NaCa2LaTi4O12 [P-42m] by revPBE (remark: doubtful: it includes the strain energy of another functional's geometry) → formation energy -2.91 eV/atom
4H-germanium by rSCAN → volume 23.0 Å³/atom [lab value: Ge (Fd-3m): volume = 22.64 Å³/atom (298 K, diffraction)]
CdInScO4 [R3m] by PBEsol → density 5.815 g/cm³, mean distance to the nearest neighbour 2.109 Å, lattice constant a 3.455 Å, lattice constant c 27.86 Å, mean distance from the Sc site to its 5 nearest neighbours 2.038 Å
L12-ordered AgAu3 by PBEsol → mean Fermi velocity 10.04 10⁵ m/s, shear modulus (Hill average) 30.45 GPa, Young's modulus (Hill average) 85.93 GPa, elastic constant C11 184.8 GPa, elastic constant C12 149.4 GPa, elastic constant C44 43.77 GPa
K3Re2OBr10 [I4/mmm], -3% uniaxial strain along [001] by PBEsol → magnetic moment 0.19 μB/atom
V3Co3SnGeSi2 [Pm], on the lattice of Mo3Co3SnGeSi2 by PBEsol (remark: doubtful) → theoretical band gap 0.00 eV
In2VPO8 [Amm2], +1.2% biaxial strain in the (001) plane by PBEsol → hole mass (harmonic mean over directions) 1.640 m_e, energy relative to the unstrained cell 2.035 meV/atom, mean in-plane stress, positive in tension 2.350 GPa
SnSSe, 2D slab, +3% biaxial strain in its plane by PBE+D3 → electron effective mass 0.36 m_e
Zn4S3O [Cm], +2.4% biaxial strain in the (010) plane, other dimensions held by PBEsol → electron effective mass 0.14 m_e
KSrWNbO6 [F-43m] by TPSS → density of states within about 0.2 eV of the Fermi level 0.234 states/eV per atom
wurtzite GaN [P63mc], +2.4% biaxial strain in the (11-20) plane by PBEsol → energy relative to the unstrained cell 15.28 meV/atom, mean in-plane stress, positive in tension 8.931 GPa
Ta2MoC3 [P-3m1] by PET-OMat-S (machine-learned potential) (remark: without LO-TO splitting) → highest zone-center phonon 619 cm-1
ScInGaAlS6 [R3] by PET-OMAD-S+D3(BJ) (machine-learned potential) → volume 18.8 Å³/atom
tantalum(V) oxide [Cmmm] by HSE06 → theoretical smallest direct gap 4.227 eV [lab value: Ta2O5 (Amm2): band gap = 4.0 eV (powder, diffuse reflectance)]
Ni2WSb [Fm-3m] by AM05 (remark: doubtful) → formation energy 0.34 eV/atom
wurtzite MgTe [P63mc], started as Cmc21 by PBEsol (remark: without LO-TO splitting) → highest zone-center phonon 261 cm-1
InPb2VO6 [Amm2] by LDA → density 8.239 g/cm³, mean distance to the nearest neighbour 1.949 Å, lattice constant a 7.521 Å, lattice constant b 5.912 Å, lattice constant c 6.130 Å, mean distance from the In site to its 6 nearest neighbours 2.149 Å
Ti2N2O [Cmc21] by r2SCAN (remark: without LO-TO splitting) → highest zone-center phonon 879 cm-1
Y2ScGaN4 [R-3m] by LDA → density 6.052 g/cm³, mean distance to the nearest neighbour 2.256 Å, lattice constant a 3.263 Å, lattice constant c 31.11 Å, mean distance from the Ga site to its 6 nearest neighbours 2.201 Å
Ge3Si3N8 [Cc], +3% biaxial strain in the (010) plane by PBE (remark: doubtful) → hole mass (harmonic mean over directions) 1.644 m_e
Pt2AuAg [P2/m], +1.5% biaxial strain in the (001) plane, other dimensions held by PBEsol → density of states within about 0.2 eV of the Fermi level 0.528 states/eV per atom, energy relative to the unstrained cell 10.53 meV/atom, mean in-plane stress, positive in tension 6.832 GPa
TiCrAlC [P3m1] by r2SCAN → density of states within about 0.4 eV of the Fermi level 0.596 states/eV per atom
MgCuO2 [P4mm] by LDA (remark: doubtful: it relaxed to a cell whose proportions differ from the given one's by over 8%) → formation energy -1.64 eV/atom
CsCl-type IrAl by LDA → density 13.78 g/cm³, mean distance to the nearest neighbour 2.579 Å, lattice constant a 2.978 Å, mean distance from the Ir site to its 8 nearest neighbours 2.579 Å [lab value: density = 13.709 g/cm³ (X-ray), a = 2.983 Å (CsCl type)]
CuC2N2Se2, 2D slab, on the lattice of CuC2N2S2 by LDA → density of states within about 0.2 eV of the Fermi level 0.425 states/eV per atom
Pt2SSe3 [C2/m] by PBE+D3(BJ) → volume 19.2 Å³/atom
Ca2AuAgSb4 [P-4m2] by PET-OMat-S (machine-learned potential) → lowest optical phonon at the zone centre (negative if imaginary) 11.38 cm⁻¹
CrCl6 [Im-3m], on the lattice of MoCl6 by r2SCAN+rVV10 → magnetic moment 0.23 μB/atom
BFN [Amm2] by rSCAN → density of states within about 0.2 eV of the Fermi level 0.140 states/eV per atom, spin polarisation near the Fermi level -65.72 %, largest spin moment on one atom 3.977 μB
Y2Pt8GaAl [Cmmm] by PET-OMat-S (machine-learned potential) → lowest optical phonon at the zone centre (negative if imaginary) 27.17 cm⁻¹
YAl3N4 [Cm] by PBE → theoretical band gap 2.40 eV
Ni3SO6 [R3], spins alternating (10-10) planes by PBE → density 5.260 g/cm³, mean distance to the nearest neighbour 1.807 Å